Mn₂CoSn [F-43m] / DFT-PBEsol (remark: doubtful) / volume per atom: 13.0 Å³/atom
V4Nb2MoWTe16 [Amm2] / rVV10 / volume per atom: 26.9 Å³/atom
Hf₃Rh₂In₃ [P-62m] / PET-OMat-S (machine-learned potential) / volume per atom: 19.9 Å³/atom
AuF2 [Cmce] / r2SCAN+D3(BJ) / volume per atom: 15.1 Å³/atom
silver(I) tricyanomethanide (AgC₄N₃) [Ima2] / r2SCAN+D3(BJ) (remark: doubtful: it relaxed to a cell whose proportions differ from the given one's by over 8%) / volume per atom: 14.9 Å³/atom
Fe₄CoPt₂Ni [P4mm] / DFT (r2SCAN) / volume per atom: 12.7 Å³/atom
RbK₃In₄Sb₄H₄ [R3m] / DFT (r2SCAN) / volume per atom: 29.7 Å³/atom
KTlHgSnTe4 [I222] / DFT (LDA) / volume per atom: 30.2 Å³/atom
SmTl₃ [Pm-3m] / DFT (r2SCAN) / volume per atom: 28.5 Å³/atom; vs lab value: volume = 26.16 Å³/atom (diffraction)
Co8Sn [I4/mmm] / DFT-PBEsol / volume per atom: 11.3 Å³/atom
Y₄TeS₃ [Cmmm] / BEEF-vdW / volume per atom: 23.4 Å³/atom
Ti₃Rh₆Sn₂Ge [Immm] / HSE12 / volume per atom: 14.8 Å³/atom
Fe₄Al₃ [I4/mmm] / DFT (r2SCAN) / volume per atom: 12.7 Å³/atom
SrMg₅Se₂S₄ [C2] / DFT (r2SCAN) / volume per atom: 20.2 Å³/atom
YSc4Pd5 [P4/mmm] / DFT-PBEsol / volume per atom: 18.1 Å³/atom
Ta₆Mo₅Co [Immm] / DFT (r2SCAN) / volume per atom: 16.2 Å³/atom
Ti2TaMoCo12 [Fmm2] / EAM (force field) / volume per atom: 12.4 Å³/atom
Ba₂HfZrSn₄O₁₄ [C2] / DFT (r2SCAN) / volume per atom: 15.9 Å³/atom
Ba₂AgCu [R3m] / DFT-PBEsol / volume per atom: 36.5 Å³/atom
K₂PbMo₂O₈ [R-3m] / GAM / volume per atom: 17.6 Å³/atom
CaNi2Pd2Ga6 [Amm2] / PET-OMat-S (machine-learned potential) / volume per atom: 16.3 Å³/atom
ZrTaC₂ [C2/m] / DFT (r2SCAN) / volume per atom: 12.0 Å³/atom
Ba₂TiSnO₆ [Fm-3m] / DFT (r2SCAN) / volume per atom: 13.4 Å³/atom
BaPbHf₂O₆ [Fm-3m] / DFT-PBEsol / volume per atom: 14.2 Å³/atom
Ba₂ZnH₆ [Fmmm] / MACE-MPA-0 (machine-learned potential) / volume per atom: 14.2 Å³/atom
Ta₂Nb₂Cr₆CoNi [P2/m] / DFT-PBEsol / volume per atom: 13.1 Å³/atom
Nb₆AlGa [Pm-3] / DFT (r2SCAN) / volume per atom: 17.3 Å³/atom
Mg₂ZnS₂Se [Cmc2₁] / hybrid DFT (HSE06) / volume per atom: 22.9 Å³/atom
V₃WAl₂C₂ [P3m1] / PET-OMAD-S (machine-learned potential) / volume per atom: 12.1 Å³/atom
BaGaGeH [P3m1] / MACE-MPA-0+D3(BJ) (machine-learned potential) / volume per atom: 20.7 Å³/atom
Cd₃Hg₂STe₄ [P1] / DFT (r2SCAN) / volume per atom: 33.1 Å³/atom
magnesium metastannate (MgSnO₃) [Cmcm] / rigid-ion Morse (force field) / volume per atom: 11.0 Å³/atom